Computed values

| crystal | symmetry | system | method | remark | result | observed |
|---|---|---|---|---|---|---|
| CdGa2Te4 | P-42m | on the lattice of MgGa2Te4 | DFT (PBEsol) | - | onset of strong absorption (10 per μm) 1.731 eV; reflectance at 589 nm 36.72 %; refractive index at 589 nm 3.854; extinction coefficient at 589 nm 0.895; refractive index at 193 nm 1.217; extinction coefficient at 193 nm 2.239 | unstrained CdGa2Te4 (I-4): refractive index = 3 (spectroscopic ellipsometry) |
| MoNb2AlC3 | R3m | - | DFT (LDA) | doubtful: it includes the strain energy of another functional's geometry | formation energy -0.24 eV per atom | - |
| Cr3WB4 | Pc | +1.2% biaxial strain in the (001) plane | DFT (r2SCAN) | - | longest distance from W to its first shell of neighbours 2.327 Å; strain normal to the (001) plane -0.695 % | - |
| Mn₃Fe₂Pt | P3m1, No. 156 | - | DFT (r2SCAN) | not the ground state | density of states within about 0.2 eV of the Fermi level 0.857 states/eV per atom; spin polarisation near the Fermi level -60.87 %; largest spin moment on one atom 3.874 μB | - |
| ZnHfO₃ | R3c, No. 161 | - | SevenNet-0 (machine-learned potential) | - | formation energy -2.67 eV per atom | - |
| C₅₀H₄₈N₆O₂ | P1̄, No. 2 | - | mBEEF | doubtful | hole mass (harmonic mean over directions) 3.581 m_e | - |
| SnHgZn2Te2Se2 | P1 | - | hybrid DFT (HSE06) | doubtful | mean electron effective mass 0.48 electron masses | - |
| ordered In₀.₈₇₅Al₀.₁₂₅P | Pmm2, No. 25 | - | hybrid DFT (HSE06) | doubtful: the cells may differ in a second way, such as a distortion that only some of them made, so their differences needn't come from the stated change | density of states within about 0.4 eV of the Fermi level 0.260 states/eV per atom | - |
| CSe₂ | Cmce, No. 64 | at 3 gigapascals | DD-r2SCANH | - | calculated band gap 2.18 eV | - |
| MgHg₂S₃ | Cc, No. 9 | - | DFT (LDA) | - | mean electron effective mass 0.10 electron masses | - |
| Sc₆SnGeO₄ | C2/m, No. 12 | - | DFT (r2SCAN) | - | volume 14.2 Å³ per atom | - |
| KSbF₆ | R3̄, No. 148 | in the KUF₆ lattice | DFT (PBEsol) | - | lowest optical phonon at the zone centre (negative if imaginary) 40.04 cm⁻¹ | - |
| Mg₃Zn₃S₂Se₄ | P3m1, No. 156 | at 2 gigapascals | hybrid DFT (HSE06) | - | calculated smallest direct gap 2.989 eV; hole mass (harmonic mean over directions) 0.467 m_e | - |
| Fe₂S₂ClI | Pmm2, No. 25 | - | vdW-DF-C09 | - | calculated band gap 0.00 eV | - |
| C₆H₄S₄ | P1̄, No. 2 | - | HSE06+D3 | doubtful | hole mass (harmonic mean over directions) 3.000 m_e | - |
| KAu₂P | I4̄2d, No. 122 | - | DFT (r2SCAN) | - | hole mass (harmonic mean over directions) 0.312 m_e | - |